First-principles data

Within r²SCAN+rVV10, LaLuO2 (R-3m) is found to have a volume of 14.8 Å³ per atom. Within r2SCAN, a neutral vacancy on the germanium sublattice in cubic Mg$_{2}$Ge$_{3}$O$_{8}$ (P4$_{3}$32) is found to have a change of the net moment by a vacancy of 2 μB. Within r²SCAN+rVV10, a neutral vacancy on the selenium sublattice in rhombohedral platinum diselenide (PtSe$_{2}$) (R$\bar{3}$m) is found to have a change of the net moment by a vacancy of 0.00 μB. Within r²SCAN+rVV10, hexagonal Sc$_{4}$AsTe$_{3}$ (P6$_{3}$/mmc) is found to have a shear modulus of 46 GPa and a Young's modulus of 114 GPa. Within r2SCAN, orthorhombic Y$_{2}$Zr$_{5}$Ir$_{3}$ (Cmc2$_{1}$) is found to have a net magnetic moment of 0.00 μB per atom. monoclinic HfAu$_{9}$ (C2/m) was studied in r2SCAN, where its density equals 18.25 g/cm³, its energy above competing phases equals 19 meV/atom, its cohesive energy equals 3.91 eV/atom and its states at Fermi level equals 0.34 per eV per atom. Within G0W0@r²SCAN (with r²SCAN's spin-orbit coupling added), orthorhombic NaTa$_{3}$O$_{8}$ (Ibam) is found to have a calculated least direct gap by G0W0 with spin-orbit coupling of 4.64 eV and a calculated excess of the least direct gap over the band gap by G0W0 with spin-orbit coupling of 0.13 eV. Within r²SCAN+rVV10, hexagonal Lu$_{5}$In$_{3}$ (P6$_{3}$/mcm) is found to have a net magnetic moment of 0.00 μB per atom. Within r2SCAN, hexagonal Ni$_{3}$InGa$_{2}$ (P6/mmm) is found to have a volume of 14.8 Å³ per atom. zinc blende beryllium sulfide (F$\bar{4}$3m) was studied in r²SCAN, quasi-harmonic to first order, where its mean linear thermal expansion at 300 K by r2SCAN equals 6.6 10⁻⁶/K, its mean linear thermal expansion from 300 to 1000 K by r2SCAN equals 8.9 10⁻⁶/K, its mean Grüneisen parameter at 300 K by r2SCAN equals 0.91 and its thermal pressure coefficient at 300 K by r2SCAN equals 1.88 MPa/K. Within r2SCAN, monoclinic AgPtPS$_{2}$ (P2$_{1}$/c) is found to have a mean electron effective mass of 0.50 electron masses. Within HSE06, wurtz-kesterite Li$_{2}$ZnSnSe$_{4}$ is found to have a calculated least direct gap of 2.58 eV and a calculated band gap with spin-orbit coupling of 2.46 eV. As measured, it has a band gap of 2.0 eV (monoclinic) and a band gap of 2.0 eV (powder, diffuse reflectance). tetragonal Y$_{4}$ScSi$_{2}$B$_{8}$ (P4/mbm) was studied in r2SCAN, where its net magnetic moment equals 0.00 μB per atom. Within r2SCAN, interstitial B in delta′-NbN (P63/mmc) is found to have a binding energy of one added B atom of -5.58 eV, a volume that one added B atom takes up of 9.6 Å³ and a change of the cell's net moment with one B atom added of 0.00 μB. Within r2SCAN, orthorhombic V$_{5}$Cr (Cmmm) is found to have a net magnetic moment of 0.20 μB per atom. The (001) surface plane of orthorhombic LiV$_{2}$N$_{3}$ (Cmcm) was studied in PBEsol, where its work function equals 3.98 eV. Within r²SCANh, Zn8Ga16Ge7N32Po (I-42m) is found to have a volume of 11.5 Å³ per atom. hexagonal CuNb$_{4}$Se$_{8}$ (P6$_{3}$/mmc) was studied in r²SCAN+rVV10, where its density equals 6.68 g/cm³, its energy above competing phases equals -4 meV/atom, its cohesive energy equals 5.01 eV/atom and its states at Fermi level equals 0.45 per eV per atom. Within RPBE, the (110) surface plane of orthorhombic ruthenium diboride (RuB$_{2}$) (Pmmn) is found to have an adsorption energy of CO by RPBE of -1.367 eV. An isolated Si solute atom in orthorhombic ordered Ta$_{0.25}$Nb$_{0.75}$C (Cmmm) was studied in r2SCAN, where its heat of solution of Si equals 2.17 eV, its heat of solution of Si at saturation equals 2.76 eV and its change of volume by one atom of Si equals -4.1 Å³. orthorhombic CoIr$_{2}$ (Immm) was studied in r2SCAN, where its shear modulus equals 169 GPa and its Young's modulus equals 427 GPa. The (001) surface plane of tetragonal Ta$_{3}$Te (P4/nmm) was studied in rev-vdW-DF2, where its work function equals 4.15 eV. Within r²SCAN+rVV10, cubic Pd$_{3}$Se$_{4}$ (Fd$\bar{3}$m) is found to have a calculated band gap of 0.00 eV. Within PBEsol, the (001) surface plane of orthorhombic La$_{3}$Al$_{2}$Sn$_{2}$ (Immm) is found to have a work function of 2.30 eV.